monoclinic CsRbCd2Sb2 (C2/m); DFT-PBEsol; mean atomic volume 37.8 Å³/atom
monoclinic BeGaSiN3 (Cc); DFT (r2SCAN); mean atomic volume 9.3 Å³/atom
tetragonal Sc3NiZn2 (P4/mmm); DFT (r2SCAN); mean atomic volume 17.5 Å³/atom
orthorhombic ScTi2Sb (Cmcm); PET-MAD-S 1.6 (machine-learned potential); mean atomic volume 20.4 Å³/atom
tetragonal HfZr5Cu10 (I4/mmm); MACE-MPA-0 (machine-learned potential); mean atomic volume 16.0 Å³/atom
Sc2SbSe (Pnma); DFT (r2SCAN); mean atomic volume 23.4 Å³/atom
rhombohedral Y4SeS2 (R-3m); PET-OMAD-S (machine-learned potential); mean atomic volume 23.1 Å³/atom
Y4ScAlO9 (P21/c); DFT-PBEsol; mean atomic volume 13.9 Å³/atom
rhombohedral Ga7N3Sb4 (R3); hybrid DFT (HSE06); mean atomic volume 19.5 Å³/atom
TaW4Mo5 (P4/mmm); DFT (r2SCAN); mean atomic volume 16.0 Å³/atom
Fe3RuAl12 (Amm2); DFT (r2SCAN); mean atomic volume 15.7 Å³/atom
rhombohedral copper disulphide (R-3m); r2SCAN+D3(BJ)-ATM; mean atomic volume 16.9 Å³/atom [experiment: CuS2 (P21): volume = 15.50 Å³/atom (293 K, diffraction)]
pucherite (bismuth vanadium tetraoxide); hybrid DFT (HSE06); mean atomic volume 13.4 Å³/atom [experiment: volume = 13.46 Å³/atom (diffraction)]
Hf2ZrPd4As4 (I-42m); hybrid DFT (HSE06); mean atomic volume 20.0 Å³/atom
cubic VCrMnSi (F-43m); PET-OMat-S (machine-learned potential); mean atomic volume 11.9 Å³/atom
monoclinic Pd7Ni5 (C2/m); DFT-PBEsol; mean atomic volume 13.0 Å³/atom
Pd8Sn3 (C2/m); r2SCAN+rVV10; mean atomic volume 16.0 Å³/atom
Nb4Mo3Ru2 (P-3m1); PET-OMat-S (machine-learned potential); mean atomic volume 16.4 Å³/atom
cubic YNp3H8 (Pm-3m); MACE-MPA-0 (machine-learned potential); mean atomic volume 12.1 Å³/atom
cubic HfAuCuZn (F-43m); PET-OMat-S (machine-learned potential); mean atomic volume 16.4 Å³/atom
monoclinic BaCuAgO2 (C2/c); DFT (r2SCAN); mean atomic volume 17.5 Å³/atom
trigonal Mg2Ag3In (P-3m1); DFT (r2SCAN); mean atomic volume 18.5 Å³/atom
tetragonal V5GaAl2 (I4/mmm); DFT-PBEsol; mean atomic volume 13.6 Å³/atom
Li2Ba2BiSb (Imma); DFT (r2SCAN); mean atomic volume 32.0 Å³/atom
La2Cu6Al (P-3m1); DFT-PBEsol; mean atomic volume 16.8 Å³/atom
cubic MgS2 (Pa-3); hybrid DFT (HSE06); mean atomic volume 18.8 Å³/atom
orthorhombic TlTaSe3 (Pnma); DFT (r2SCAN); mean atomic volume 26.7 Å³/atom
A15 Cr3Ir; DFT-PBEsol; mean atomic volume 12.1 Å³/atom [experiment: volume = 12.85 Å³/atom (diffraction)]
rhombohedral Ba2Au6ZnGa (R-3m); PET-MAD-S 1.6 (machine-learned potential); mean atomic volume 24.2 Å³/atom
orthorhombic V6CrMo4In (Imm2); r2SCAN+rVV10; mean atomic volume 14.3 Å³/atom
tetragonal Y5Au4Al (P4/mmm); DFT (LDA); mean atomic volume 21.6 Å³/atom
rhombohedral Be3ZnTeS3 (R3m); B1WC; mean atomic volume 17.2 Å³/atom